According to evGW0@r2SCAN, HgAg2GeS3Te (Cm, monoclinic) (+3% equibiaxial strain in (001)) (remark: doubtful) has a calculated band gap of 0.57 eV. At the DFT-PBEsol level, CaPdGa2Ge (I4mm) shows a lattice constant a of 4.108 Å, a lattice constant c of 11.16 Å, a density of 6.320 g/cm³ and a mean distance to the nearest neighbour of 2.607 Å. According to SevenNet-0 (machine-learned potential), Ag3SF2 (C2/m, monoclinic) has a volume of 16.8 Å³/atom. According to HSE06+BSE, AlB3N4 (Pm) (-1% uniaxial strain along [001]) has a refractive index at 589 nm with excitons of 2.340. At the DFT-PBEsol level, Fr2PI5 (I4mm, tetragonal) shows a volume of 46.5 Å³/atom. At the DFT-PBEsol level, Al2GaIn2N5 (R3m, rhombohedral) shows a hole mass (harmonic mean over directions) of 0.357 m_e, a shear modulus (Hill average) of 78.14 GPa, a Young's modulus (Hill average) of 202.5 GPa, an elastic constant C11 of 285.8 GPa and an elastic constant C12 of 104.3 GPa. At the DFT-r2SCAN level, Ge5Si3 (R3m, rhombohedral) (uniaxial ε_[11-20] = +2.4%, ε⊥ = 0) (remark: without LO-TO splitting) shows a top optical phonon of 404 cm-1. At the TPSS level, PdTiGe (P-6m2, hexagonal) shows a density of states within about 0.2 eV of the Fermi level of 0.548 states/eV per atom and a mean Fermi velocity of 3.461 10⁵ m/s. At the DFT-HSE06 level, YGa4N5 (I4/m) (on the lattice of ScGa4N5) shows a calculated band gap of 2.69 eV. According to DFT-PBEsol, Y4SeS3Te2 (C2, monoclinic) has an energy of formation of -1.86 eV/atom. According to DFT-r2SCAN, β-SrCN2 (R-3m) has a volume of 17.2 Å³/atom. In the lab, SrCN2 (R-3m) shows a volume of 17.12 Å³/atom (293 K, diffraction). According to DFT-r2SCAN, CsKAuP (P21/m) (at 2 GPa) has a volume of 29.4 Å³/atom.